Simulation summary

Measurements on ErRbS2 (R-3m) find a volume of 26.67 Å³/atom (293 K, diffraction). We ran MACE-MPA-0+D3(BJ) (machine-learned potential) on ErRbS₂ (space group R-3m) and found that its V/N is 26.2 A^3/atom. When Nb₂Sb₄Si₄TaV (space group I4mm) is calculated with r2SCAN meta-GGA, the N(E) within ~0.4 eV of EF is 0.222 states/eV per atom. When ZrTi2SnSe8 (space group P2) is calculated with rev-vdW-DF2, the V/N is 23.8 A^3/atom. We ran GAM on La5PSb4 (space group I4/mmm) (+2.4% biaxial strain in the (001) plane) and found that its V/N is 36.6 A^3/atom. We ran HSE06 hybrid DFT on CuBSSe (space group Cc) (+1.6% biaxial strain in the (100) plane) and found that its a-axis lattice constant is 7.328 Å, its unit cell dimension b is 7.444 Å, its unit-cell edge length c is 5.910 Å, its D_calc is 4.858 g/cm^3, its mean distance to the closest neighbouring atom is 2.074 Å and its shortest Se–neighbor distance in the first coordination shell is 2.079 Å. When CMo₂ (space group Pnma) is calculated with OFR2, the V/N is 12.3 A^3/atom. We ran r²SCAN+rVV10 on MnSbSe₅ (space group P2₁/m) and found that its average distance from the Sb site to its 8 nearest neighbors is 3.056 Å. We ran SevenNet-0 (machine-learned potential) on Ni₂Sb₂Sr (space group I4/mmm) and found that its enthalpy of formation is -0.54 eV per atom. We ran DFT (PBEsol) on AgIr₂Ru₄ (space group Imm2) and found that its N(E) within ~0.2 eV of EF is 0.965 states/eV per atom. When SrTaNO2 (space group Pmc21) (+2% uniaxial strain along [010], other dimensions held) is calculated with WC, the average electron effective mass is 0.74 m₀. When CGePb (space group I4₁md) is calculated with DFT-LDA, the calculated band gap is 0.00 eV. We ran PBE+U on Fe₂K₂O₇Sb₂ (space group P-3m1) and found that its enthalpy of formation is -1.84 eV per atom.